Calculated properties

We ran vdW-DF3-opt1 on trigonal Ga2AlN3 in P3m1, #156 (+2% uniaxial deformation along [0001]) and found that its volume is 11.3 A^3/atom. When monoclinic Ti3NbPd8 in C2/m, #12 is calculated with DFT (r2SCAN) (remark: doubtful: this method may have relaxed the cell to another structure than the given one), the volume is 15.4 A^3/atom. We ran DFT-PBEsol on PtAu2 in Cmcm and found that its volume is 16.3 A^3/atom. When β-Nb2C is calculated with MACE-MPA-0 (machine-learned potential), the volume is 14.2 A^3/atom. We ran hybrid DFT (HSE06) on Sn3GeSi in R3m and found that its volume is 29.3 A^3/atom. We ran HISS on tetragonal Cs2MgI2Cl2 in I4/mmm, #139 and found that its volume is 37.2 A^3/atom. We ran DFT-PBEsol on alpha-PbO2-type SnO2 in Pbcn and found that its volume is 11.9 A^3/atom. Measurements on SnO2 (P42/mnm) find a volume of 11.97 Å³/atom (diffraction). We ran DFT (LDA) on cubic SrHe2TiF6 in Fm-3m, #225 and found that its volume is 14.9 A^3/atom. We ran WC on hexagonal Mg3BN3 in P63/m, #176 and found that its volume is 10.3 A^3/atom. In experiments on Mg3BN3 (P63/mmc), the volume is 12.46 Å³/atom (diffraction). When tetragonal ZrAuAl2 in P4/mmm, #123 is calculated with DFT (r2SCAN), the volume is 17.4 A^3/atom. When WMoSiGe3 in Cm (+1% uniaxial strain along [100]) is calculated with hybrid DFT (HSE06), the volume is 14.6 A^3/atom. When monoclinic CuInSe2 in Pm, #6 (external pressure of 0.5 GPa) is calculated with rVV10, the volume is 23.9 A^3/atom. Measurements on CuInSe2 (I-42d) at ambient pressure find a volume of 24.26 Å³/atom (diffraction).